We ran LAK on ordered PbS0.5Se0.5 [P4/mmm] (+2% uniaxial deformation along [001], cell otherwise fixed) and found that its E_strained − E_unstrained is 3.782 meV atom⁻¹ and its uniaxial normal stress (compression negative) is 2.001 GPa.

We ran PBE+D3(BJ) on W3MoSe8 [Imm2] (-3% biaxial strain in the (010) plane) and found that its longest Mo bond length in the first coordination shell is 2.515 Å and its lattice strain Δd/d0 of the (010) planes is 1.223 %.

We ran SevenNet-0 (machine-learned potential) on willemite-II Si3N4 (uniaxial strain ε = +2% along [001]) and found that its volume is 10 Å³/atom. When unstrained Si3N4 (P63/m) is measured, the volume is 10.40 Å³/atom (295 K, diffraction).

When HfSnTe4 [P4/mmm] (at 1 GPa) is calculated with DFT-PBE, the volume is 31 Å³/atom.

We ran DFT-PBE on NiCoRu2Si8 [R3m] and found that its near-Fermi-level density of states (DOS, window half-width ≈ 0.4 eV) is 0.362 states/eV per atom.

We ran DFT-r2SCAN on ZrSi2N4 [P21/m] and found that its volume is 12 Å³/atom.

We ran PET-OMAD-S (machine-learned potential) on WNbO5 [Amm2] and found that its B0 is 204 GPa.

When wurtzite InP [P63mc] is calculated with DFT (LDA), the GH is 33.42 GPa, the modulus of elasticity (Hill average) is 86.66 GPa, the elastic constant C11 is 119.4 GPa, the elastic constant C12 is 52.29 GPa and the elastic constant C13 is 39.35 GPa. Measurements on InP (zincblende, F-43m) find a shear modulus of 36.5 GPa (isotropic polycrystal average) and a Young's modulus of 93.8 GPa (isotropic polycrystal average).

When FePS3 [C2/m] is calculated with vdW-DF-C09 (remark: not the ground state), the total magnetic moment per atom is 0.0 μ_B/atom.

When ZnAl2O4 spinel is calculated with rigid-ion Morse (force field), the volume is 9 Å³/atom. When it is measured, the volume is 9.46 Å³/atom (diffraction).

We ran DFT-PBE on AlGa2As3 [P3m1] and found that its GH is 40.47 GPa, its modulus of elasticity (Hill average) is 100.1 GPa, its elastic constant C11 is 124.4 GPa, its elastic constant C12 is 36.85 GPa and its elastic constant C13 is 28.91 GPa.

When perovskite ScGdO3 (+1.6% uniaxial deformation along [010], cell otherwise fixed) is calculated with DFT-PBEsol, the average nearest-neighbour interatomic distance is 2.128 Å, the minimum first-shell distance around Gd is 2.258 Å and the longest Gd bond length in the first coordination shell is 2.913 Å.

When ordered Ge1.5Sn1.5N4 [R3] is calculated with PET-OMAD-S (machine-learned potential), the GH is 51.08 GPa, the modulus of elasticity (Hill average) is 135.2 GPa, the elastic constant C11 is 202.6 GPa, the elastic constant C12 is 82.74 GPa, the elastic constant C13 is 76.28 GPa and the elastic constant C33 is 278.3 GPa.

We ran PET-OMat-S (machine-learned potential) on CuMnPb2O4 [P4/mmm] and found that its largest normal-mode wavenumber at the simulation cell's Brillouin-zone center is 619.3 cm^-1.

When wurtzite MgTe [P63mc] (+0.75% biaxial strain in the (0001) plane) is calculated with rSCAN, the hole eff. mass (directional harmonic avg.) is 0.505 mₑ.

When LiTaO3 [Pnma] is calculated with HSE06@PBE, the calculated E_gap is 4.6 eV. As measured, LiTaO3 (R3c) has a band gap of 4.6 eV.

We ran DFT-r2SCAN on PbSi2 [P3m1] (on the lattice of SnSi2) and found that its near-Fermi-level density of states (DOS, window half-width ≈ 0.4 eV) is 0.239 states/eV per atom.

When AlCuAsCl [R3m] is calculated with vdW-DF-cx, the hole eff. mass (directional harmonic avg.) is 0.363 mₑ.

We ran DFT (LDA) on TlNaSe2 [I-4m2] (remark: doubtful) and found that its avg. Fermi velocity vF is 9.082 10⁵ m/s.

We ran optB88-vdW on SnZrBa2O6 [Fm-3m] and found that its calculated E_gap is 4.2 eV. Experiment gives BaZr0.5Sn0.5O3 (alloy, Pm-3m) a band gap of 4.2 eV (UV-vis diffuse reflectance at room temperature).

When MnCo2 [I4/mcm] is calculated with DFT-PBE (remark: doubtful: it includes the strain energy of another functional's geometry), the heat of formation is 0.3 eV/atom.

When Mo2TaTi [P4/mmm] is calculated with DFT-PBEsol (remark: doubtful: it includes the strain energy of another functional's geometry), the heat of formation is -0.1 eV/atom.

We ran PBE+D3(BJ) on Zn2PbI6 [R3m] and found that its heat of formation is -0.8 eV/atom.

We ran rVV10 on PtCrS4 [P2/m] (+2% (100) biaxial strain) and found that its calculated E_gap is 0.0 eV.